DFT results

r2SCAN meta-GGA predicts that an Au dopant on a Mg site (next to 2 Ga, 8 Mg and 2 Zn) in Ga1 Mg6 Zn1 (#69) (1 in 24) (remark: doubtful) has a length of lattice vector b of 8.193 Å.
r2SCAN meta-GGA gives Au1 La3 O6 (#10) (remark: doubtful: two programs disagree under PBEsol) a length of lattice vector b of 5.750 Å, an avg. NN distance rNN of 2.185 Å and an average distance d_avg from Au to the 4 nearest atoms of 2.010 Å.
r2SCAN meta-GGA gives ordered In0.875Ga0.125S (#6) a length of lattice vector b of 7.840 Å, a lattice parameter c of 10.51 Å and a β (conventional cell) of 90.33 deg.
r2SCAN meta-GGA predicts that a Hf dopant on an Al site in Al1 O4 W1 (#12) (1 in 6) (remark: doubtful: the cell's symmetry or starting geometry may have kept it from a lower structure) has a length of lattice vector b of 5.868 Å and a relative change in volume per atom of 3.718 %.
r2SCAN+rVV10 gives Ag1 C4 N3 (#46) (remark: doubtful) a length of lattice vector b of 9.465 Å. Measurements on it find a = 8.008, b = 10.072, c = 6.228 Å (single crystal, 250 K, single-crystal X-ray diffraction, on the paper's own axes).
r2SCAN+rVV10 gives a two-dimensional structure of ordered GeSe0.75Te0.25 (#11) (1 layer) (remark: doubtful: two programs disagree under rev-vdW-DF2) a length of lattice vector b of 8.900 Å.
HSE06 hybrid DFT gives an Au dopant on a Cd site (site 2 of 2) in ordered CdIn0.5Al1.5O4 (#8) (1 in 4) a length of lattice vector b of 3.181 Å, a lattice parameter c of 5.546 Å and a relative change in volume per atom of -0.649 %.
r2SCAN meta-GGA gives a Li dopant on a Mg site (site 2 of 4) in Cu1 Ga1 Mg6 (#38) (1 in 24) (remark: doubtful: the cells may differ in a second way, such as a distortion that only some of them made, so their differences needn't come from the stated change) a length of lattice vector b of 6.461 Å, a lattice parameter c of 10.07 Å and a mean distance between the dopant and its 12 nearest neighbours of 3.037 Å.
rev-vdW-DF2 predicts that Ag2 F4 O2 Ru1 (#12) has a length of lattice vector b of 5.778 Å, a ρ of 5.357 g/cm^3, an avg. NN distance rNN of 1.932 Å, a β (conventional cell) of 120.2 deg and a mean O NN distance of 1.753 Å.
r2SCAN meta-GGA predicts that Be1 Hg4 S1 Te4 (#8) has a length of lattice vector b of 4.436 Å, a ρ of 7.271 g/cm^3, an avg. NN distance rNN of 2.634 Å and an average distance d_avg from Hg to the 4 nearest atoms of 2.760 Å.
r2SCAN meta-GGA gives a Be dopant on a Pb site (site 2 of 2) in O4 Pb3 (#55) (1 in 12) a length of lattice vector b of 10.08 Å, a lattice parameter c of 3.417 Å, a mean distance between the dopant and its 6 nearest neighbours of 2.175 Å and a relative change in volume per atom of -0.950 %.
r2SCAN meta-GGA predicts that Hg1 Pb3 Sn2 Te6 (#6) has a length of lattice vector b of 4.514 Å.
r2SCAN+D3(BJ) gives Bi substituting for Hg in montroydite (HgO) (Pnma) (6.25% Bi) (remark: doubtful) a length of lattice vector b of 5.438 Å.
r2SCAN meta-GGA predicts that Ba1 Ir1 (#62) has a length of lattice vector b of 4.618 Å, a ρ of 8.922 g/cm^3, an avg. NN distance rNN of 2.800 Å and an average distance d_avg from Ba to the 13 nearest atoms of 3.701 Å.
HSE06 hybrid DFT gives KHO (P21/c) a length of lattice vector b of 3.957 Å. Measurements on KHO (P21/c) find b = 3.945 Å (77 K, neutron powder diffraction, on the paper's own axes).
r2SCAN meta-GGA predicts that a Te dopant on an As site (site 5 of 7) in ordered In0.875Ga0.125P0.125As0.875 (#1) (1 in 14) (remark: doubtful) has a length of lattice vector b of 7.422 Å.
r2SCAN+D3(BJ) gives an I dopant on a Te site (site 1 of 4) in Br1 Te2 (#62) (1 in 32) a length of lattice vector b of 4.033 Å, a lattice parameter c of 13.14 Å and a relative change in volume per atom of 0.548 %.
r2SCAN+D3(BJ) predicts that a Sb dopant on a Pt site (site 3 of 3) in Pt3 S1 Se7 Ti1 (#8) (1 in 6) has a length of lattice vector b of 3.679 Å, a lattice parameter c of 6.400 Å, a mean distance between the dopant and its 6 nearest neighbours of 2.673 Å and a relative change in volume per atom of 2.004 %.
r2SCAN meta-GGA predicts that As1 Ca1 Pd1 (#38) has a length of lattice vector b of 4.238 Å, a lattice parameter c of 7.346 Å, a ρ of 5.736 g/cm^3, an avg. NN distance rNN of 2.697 Å and an average distance d_avg from As to the 3 nearest atoms of 2.448 Å.
r2SCAN meta-GGA gives a Ta dopant on a Sc site in Ga2 Ir1 Sc1 (#11) (1 in 8) (remark: doubtful: two programs disagree under PBEsol) a length of lattice vector b of 6.522 Å.
r2SCAN meta-GGA predicts that a La dopant on a W site (site 2 of 2) in monoclinic WO3 (#14) (1 in 8) has a length of lattice vector b of 7.578 Å and a mean distance between the dopant and its 6 nearest neighbours of 2.374 Å.
r2SCAN+D3(BJ) predicts that a F dopant on a N site (next to 1 C) in C2 Cu1 N3 (#63) (4.17% F) has a length of lattice vector b of 5.933 Å and an avg. dopant–NN distance of 1.558 Å.
DFT (PBEsol) gives Cl1 In1 Sb2 Se4 (#2) (remark: doubtful) a length of lattice vector b of 6.717 Å.
r2SCAN+D3(BJ) gives Ag1 C1 N1 O1 (#11) a length of lattice vector b of 5.825 Å and a lattice parameter c of 5.767 Å. In experiments on it, a = 5.474, b = 6.378, c = 3.417 Å (neutron powder diffraction, on the paper's own axes).
r2SCAN meta-GGA predicts that a Si dopant on a Ga site in Al2 B2 Ga1 N5 (#44) (1 in 5) has a length of lattice vector b of 14.25 Å.
r2SCAN+D3(BJ) predicts that an Al dopant on a Ga site (site 3 of 4) in ordered GaTe0.25Se0.75 (#31) (1 in 16) (remark: doubtful) has a length of lattice vector b of 16.54 Å.
HSE06 hybrid DFT predicts that a Br dopant on an I site in H1 I1 O1 Sr1 (#12) (25% Br) has a length of lattice vector b of 4.366 Å, a lattice parameter c of 7.558 Å and a mean distance between the dopant and its 2 nearest neighbours of 3.234 Å.
r2SCAN meta-GGA predicts that MgPt2Ga2 (Pmmn) has a length of lattice vector b of 4.297 Å, a ρ of 11.00 g/cm^3, an avg. NN distance rNN of 2.595 Å and an average distance d_avg from Ga to the 4 nearest atoms of 2.583 Å.
r2SCAN meta-GGA predicts that a Mg dopant on a Zn site (site 1 of 2) in Ag6 Sn1 Zn6 (#12) (1 in 12) has a length of lattice vector b of 9.062 Å, a lattice parameter c of 5.132 Å, a mean distance between the dopant and its 10 nearest neighbours of 2.799 Å and a relative change in volume per atom of 1.451 %.
r2SCAN meta-GGA predicts that a Sn dopant on a Ge site (site 2 of 3) in Ge4 La1 Rh2 Y1 (#12) (1 in 16) has a length of lattice vector b of 8.965 Å, a lattice parameter c of 4.380 Å, a mean distance between the dopant and its 3 nearest neighbours of 2.647 Å and a relative change in volume per atom of 1.428 %.
HSE06 hybrid DFT gives a Cl dopant on a F site (next to 1 Bi and 1 Zn) in Bi2 F8 Zn1 (#12) (1 in 32) a length of lattice vector b of 7.280 Å and a mean distance between the dopant and its 2 nearest neighbours of 2.469 Å.
r2SCAN meta-GGA predicts that Al3 Cu1 Ni1 (#63) (remark: doubtful) has a length of lattice vector b of 16.82 Å.